* Pd2Pt2GeSi3 (space group Pm): PET-OMat-S (machine-learned potential) volume 15.6 Å³/atom
* Ba2Mn3Ir (space group Ama2): DFT-PBE energy of formation 0.30 eV/atom
* HP3-silicon disulfide, -3% strain applied along the [100] axis: DFT-PBE lowest optical phonon at the zone centre (negative if imaginary) 115.8 cm⁻¹
* SnSSe, freestanding sheet, uniaxial ΔL/L0 = +1.5% along the in-plane direction orthogonal to a shortest lattice vector: MS2 electron affinity 5.29 eV
* cubic PdPt₃ (space group Fm3̄m, no. 225): DFT-PBE density of states within about 0.2 eV of the Fermi level 0.957 states/eV per atom, mean Fermi velocity 4.706 10⁵ m/s
* LuYTa2O8 (space group C2): DFT-PBEsol (remark: doubtful) hole mass (harmonic mean over directions) 1.840 m_e
* monoclinic hafnium tetrachloride (space group P2/c, no. 13), -3% strain applied along the [001] axis: HSE06@PBE calculated smallest direct gap 5.553 eV
* tetragonal Cu₃Br₂I (space group I4/mmm, no. 139): GFN1-xTB (tight binding) elastic constant C33 119.9 GPa, elastic constant C44 21.25 GPa
* monoclinic SnSi₂C₃ (space group Cm, no. 8): DFT-PBE lattice constant a 16.98 Å, lattice constant b 3.260 Å, lattice constant c 5.676 Å, density 4.728 g/cm³, mean distance to the nearest neighbour 1.935 Å, β of the conventional cell 109.5 °
* orthorhombic AuTe₂I (space group Pmma, no. 51), under biaxial strain of +3% in the (010) plane: PBE+D3 volume 32.6 Å³/atom; vs experiment: unstrained AuTe2I (Pmma): volume 30.24 Å³/atom (diffraction)
* rhombohedral Sm₂Fe₅Ni₁₂ (space group R3̄m, no. 166): DFT-PBE (remark: 4f levels left out) calculated gap between filled and empty bands at the mesh's k-points, which can be wider than the band gap (0 if under 0.1 eV) 0.00 eV
* Ba2YCu5S6 (space group C2/m), +1.5% biaxial strain in the (100) plane: MACE-MPA-0 (machine-learned potential) energy relative to the unstrained cell 3.071 meV/atom, mean in-plane stress, positive in tension 1.548 GPa
* orthorhombic GdRu₂Al₁₀ (space group Cmcm, no. 63): PBE+U energy of formation -0.50 eV/atom
* rhombohedral ordered Ge₁.₅Si₁.₅N₄ (space group R3, no. 146): vdW-DF2 mean electron mass 0.42 m_e
* monoclinic ordered Hf₀.₄Ti₀.₆N (space group C2/m, no. 12), under biaxial strain of +2% in the (001) plane: DFT-r2SCAN lattice constant a 9.956 Å, lattice constant b 4.461 Å, lattice constant c 6.923 Å, density 8.844 g/cm³, mean distance to the nearest neighbour 2.147 Å, shortest distance from N to its first shell of neighbours 2.124 Å
* monoclinic Cu₂PbO₂ (space group C2/c, no. 15): DFT-PBE volume 15.6 Å³/atom; vs experiment: volume 15.08 Å³/atom (diffraction)